Computed values

Task: estimate the r2SCAN result for orthorhombic BaF2 (Pnma).
Answer: magnetization M 0.0 μ_B/atom

Q: What does r2SCAN give for ZnGaON (Pmc2_1)?
A: The shear elastic modulus is 66 GPa and the modulus of elasticity in tension is 175 GPa.

Task: estimate the r2SCAN result for wurtzite MgS (P6_3mc).
Answer: calculated lowest direct bandgap 4.15 eV

Q: What does r2SCAN+U give for Ni2Te3O8 (C2/c)?
A: The shear elastic modulus is 38 GPa and the modulus of elasticity in tension is 94 GPa.

Task: estimate the r2SCAN result for the (10-10) surface of LaAg2Al3 (P6/mmm).
Answer: surface energy 1.0 J/m²

Task: estimate the HSE06 result for BaCa2MgSi2O8 (P-3).
Answer: calculated lowest direct bandgap 7.06 eV and calculated electronic band gap E_g with SOC included 6.93 eV

Task: estimate the r2SCAN result for the Ca-Ag-Ga compound CaAg4Ga2 (P4_2/mnm).
Answer: calculated band-gap energy 0.0 eV

Q: What does r2SCAN, at 300 K with vibrations give for monoclinic Ca2Nb2O7?
A: The vibrationally corrected r²SCAN volume at room temperature is 12.88 Å³/atom.
In the lab, Ca2Nb2O7 (P21) shows a volume of 12.75 Å³/atom (diffraction).

Q: What does r2SCAN give for the zirconium titanium sulfide ZrTi2S (Cmcm)?
A: The magnetization M is 0.0 μ_B/atom.

Task: estimate the r2SCAN result for antifluorite Rb2O (Fm-3m).
Answer: shear elastic modulus 11 GPa and modulus of elasticity in tension 28 GPa

Q: What does r2SCAN give for the La-Ir-Ga compound LaIr2Ga3 (Cmcm)?
A: The magnetization M is 0.0 μ_B/atom.

Task: estimate the r2SCAN result for Mo2Ni3Ge (P63/mmc) (no spin).
Answer: mean atomic volume 12 Å³/atom